Experiment gives SrCO3 (Pnma) a volume of 12.84 Å³/atom (diffraction). According to DFT-HSE06, strontianite (SrCO3) in Pnma, no. 62 has a volume of 13.1 Å^3/atom.
According to DFT-r2SCAN, Y2HgGa3 in Fmmm, no. 69 (ISPIN = 1) has a volume of 21.4 Å^3/atom.
According to r²SCAN+rVV10, laurionite-type Ba(OH)I has a volume of 24.6 Å^3/atom.
At the DFT-r2SCAN level, Li3VS4 in Pmn21 shows a volume of 21.2 Å^3/atom.
According to DFT-r2SCAN, Th(SO4)(SeO4) in I-4m2, no. 119 has a volume of 13.9 Å^3/atom.
According to r²SCAN+U, CoNbCl6 in P312, no. 149 has a volume of 26.3 Å^3/atom.
According to DFT-PBEsol, TiVRu2 in Fm-3m, no. 225 has a volume of 13.6 Å^3/atom.
At the DFT-HSE06 level, Mg2SnF6 in C2, no. 5 shows a volume of 14.5 Å^3/atom.
At the DFT-r2SCAN level, LuHf2TaO8 in P1, no. 1 shows a volume of 11.6 Å^3/atom.
At the PBE0 level, CsRb2F6 in C2/m, no. 12 shows a volume of 21.6 Å^3/atom.
At the rev-vdW-DF2 level, TaTeSe in P63mc, no. 186 shows a volume of 24.6 Å^3/atom.
According to r²SCAN+D4, C5H7S2Cl in Pnma, no. 62 has a volume of 11.6 Å^3/atom.
According to DFT-r2SCAN, RbSbF6 in Fm-3m has a volume of 25.8 Å^3/atom.
Measurements on ZrCl2 (R3m) find a volume of 21.33 Å³/atom (diffraction). According to DFT-PBE, ZrCl2 in R3m, no. 160 has a volume of 25.3 Å^3/atom.
According to DFT-PBE, BeB in R-3m, no. 166 has a volume of 7.0 Å^3/atom.
According to DFT-r2SCAN, NbVO4 in Cmmm, no. 65 has a volume of 11.0 Å^3/atom.